HSE06 run on Au2BaSiTe4 in I222 finished: high-frequency dielectric constant ε_∞ = 8.12, refractive index = 2.85, double refraction = 0.409, below-bandgap Fresnel reflectance = 0.231, electronic part of the polarisability (α_el) = 43.6 Å³ per formula unit
HSE06 run on BaZnGaF7 in P21/c finished: high-frequency dielectric constant ε_∞ = 2.29, refractive index = 1.51, double refraction = 0.018, below-bandgap Fresnel reflectance = 0.042, electronic part of the polarisability (α_el) = 9.39 Å³ per formula unit
r2SCAN run on Cs3H18N9Y2 in R-3c (remark: has imaginary modes) finished: high-frequency dielectric constant ε_∞ = 2.97, refractive index = 1.72, double refraction = 0.001, below-bandgap Fresnel reflectance = 0.071, electronic part of the polarisability (α_el) = 36.9 Å³ per formula unit, maximum polar-mode LO frequency ω_LO = 3553 1/cm
HSE06 run on BaH8Mg2Os in P42/mmc finished: high-frequency dielectric constant ε_∞ = 4.14, refractive index = 2.04, double refraction = 0.087, below-bandgap Fresnel reflectance = 0.116, electronic part of the polarisability (α_el) = 16.3 Å³ per formula unit
HSE06 run on ZnAl2O4 spinel in Fd-3m finished: high-frequency dielectric constant ε_∞ = 3.13, refractive index = 1.77, double refraction = 0.000, below-bandgap Fresnel reflectance = 0.077, electronic part of the polarisability (α_el) = 6.54 Å³ per formula unit [experimental value: refractive index 1.805 (at 589 nm)]
r2SCAN run on Be2SeTe in I-42d finished: high-frequency dielectric constant ε_∞ = 6.32, ionic dielectric constant ε_ion = 1.67, refractive index = 2.51, double refraction = 0.004, below-bandgap Fresnel reflectance = 0.186, electronic part of the polarisability (α_el) = 12.1 Å³ per formula unit
r2SCAN+U+rVV10 and HSE06 run on Fe(H2PO4)2·2H2O in P21/c finished: high-frequency dielectric constant ε_∞ = 2.45, ionic dielectric constant ε_ion = 2.86, refractive index = 1.56, double refraction = 0.070, below-bandgap Fresnel reflectance = 0.048, electronic part of the polarisability (α_el) = 14.6 Å³ per formula unit
r2SCAN run on Ba2O6SnTi in Fm-3m finished: high-frequency dielectric constant ε_∞ = 4.87, ionic dielectric constant ε_ion = 25.0, refractive index = 2.21, double refraction = 0.000, below-bandgap Fresnel reflectance = 0.142, electronic part of the polarisability (α_el) = 18.0 Å³ per formula unit
r2SCAN run on cubic perovskite cesium strontium trifluoride finished: high-frequency dielectric constant ε_∞ = 2.16, ionic dielectric constant ε_ion = 21.3, refractive index = 1.47, double refraction = 0.000, below-bandgap Fresnel reflectance = 0.036, electronic part of the polarisability (α_el) = 7.21 Å³ per formula unit
r2SCAN run on Ag2BGaSe4 in I-4 finished: high-frequency dielectric constant ε_∞ = 7.96, ionic dielectric constant ε_ion = 2.74, refractive index = 2.82, double refraction = 0.064, below-bandgap Fresnel reflectance = 0.227, electronic part of the polarisability (α_el) = 29.3 Å³ per formula unit
r2SCAN run on InO8V2Y in I-4m2 finished: high-frequency dielectric constant ε_∞ = 4.25, ionic dielectric constant ε_ion = 9.83, refractive index = 2.06, double refraction = 0.161, below-bandgap Fresnel reflectance = 0.120, electronic part of the polarisability (α_el) = 19.0 Å³ per formula unit
r2SCAN run on tungstia in P63/mcm (remark: has imaginary modes) finished: high-frequency dielectric constant ε_∞ = 5.04, refractive index = 2.24, double refraction = 0.288, below-bandgap Fresnel reflectance = 0.147, electronic part of the polarisability (α_el) = 8.23 Å³ per formula unit, maximum polar-mode LO frequency ω_LO = 1057 1/cm [experimental value: WO3 (P21/c): electronic permittivity 5 (300 K), refractive index 2.5 (single crystal, 298 K, mean of principal indices, modified Chaulnes method), size of the birefringence 0.42 (single crystal, 298 K, maximum birefringence, modified Chaulnes method)]
HSE06 run on BiNb3(PO4)6 in R3 finished: high-frequency dielectric constant ε_∞ = 3.20, refractive index = 1.79, double refraction = 0.032, below-bandgap Fresnel reflectance = 0.080, electronic part of the polarisability (α_el) = 50.2 Å³ per formula unit
r2SCAN run on double perovskite lanthanum zinc titanate finished: high-frequency dielectric constant ε_∞ = 5.13, ionic dielectric constant ε_ion = 33.6, refractive index = 2.26, double refraction = 0.031, below-bandgap Fresnel reflectance = 0.150, electronic part of the polarisability (α_el) = 17.1 Å³ per formula unit
HSE06 run on magnesium ultraphosphate in P21/c finished: high-frequency dielectric constant ε_∞ = 2.31, refractive index = 1.52, double refraction = 0.032, below-bandgap Fresnel reflectance = 0.042, electronic part of the polarisability (α_el) = 15.1 Å³ per formula unit
r2SCAN+U+rVV10 and PBEsol+U run on Cl17PW6 in C2 finished: high-frequency dielectric constant ε_∞ = 5.02, ionic dielectric constant ε_ion = 1.18, refractive index = 2.24, double refraction = 0.402, below-bandgap Fresnel reflectance = 0.147, electronic part of the polarisability (α_el) = 77.3 Å³ per formula unit